Calculated properties

[r2SCAN+rVV10] Ba2BS6 (P21/c): atomic volume = 25.1 Å³ per atom; vs measured: volume = 25.32 Å³/atom (296 K, diffraction)
[r²SCAN] Pt2MnAl (I4/mmm): incompressibility = 197 GPa
[r²SCAN] tetragonal AlNbRh2 (P4/mmm): heat of formation = -0.84 eV atom⁻¹
[HSE] GeO2 (I4/m): calculated direct band gap = 4.15 eV; vs measured: GeO2 (rutile, P42/mnm): band gap = 4.68 eV
[r²SCAN] tetragonal AlFePt2 (I4/mmm): heat of formation = -0.69 eV atom⁻¹
[r²SCAN] triclinic Al22GaGdGe6O48 (P1) (remark: the magnetic order is undecided): max. atomic moment = 6.79 Bohr magnetons
[r²SCAN] monoclinic MoW2ZrScC5 (Pm): heat of formation = -0.44 eV atom⁻¹
[G₀W₀@r2SCAN, with the vacuum from r2SCAN] sillenite Bi12GeO20, (110) face (remark: about 0.4 eV less on a face of like energy): depth of the G0W0 quasiparticle conduction band edge below the vacuum level = 2.72 eV, G0W0 ionization potential of the most stable surface = 6.54 eV
[r2SCAN+rVV10] orthorhombic Zn13K2Te14 (Cmm2): elongation of the equilibrium morphology = 1.28, Wulff shape flatness = 1.78, area fraction of the dominant facet family in the Wulff shape = 47 %, Wulff-averaged surface energy = 0.31 J/m², formation energy at a particle size of 5 nm = -0.474 eV atom⁻¹, sphericity (Wulff construction) = 0.83
[r²SCAN] rhombohedral Pt2As3 (R-3c): atomic volume = 19.1 Å³ per atom
[G₀W₀@r2SCAN, with spin-orbit coupling where it matters, averaged at 300 K, over all directions] orthorhombic BeZnSe2 (Pmn21), start: r²SCAN, carriers: holes: G₀W₀ mean hole effective mass m_h* = 0.59 mₑ
[r²SCAN] Zr6In2C (Fm-3m): G = 33 GPa, modulus of elasticity = 91 GPa